Calculated properties

Crystal & Space group & System & Functional & Volume [Å³/atom] & experiment \\
\hline
Ta8Al & I4/mmm & +1% biaxial strain in the (001) plane & BEEF-vdW & 18.2 & - \\
MgSc2O4 & No. 160 & - & DFT-LDA & 11.8 & - \\
CaLiLuIn & F-43m & - & HSE12s+SOC & 26.5 & - \\
NiAs-type niobium monosulfide & - & - & r2SCAN meta-GGA & 15.6 & volume 15.42 Å³/atom (diffraction) \\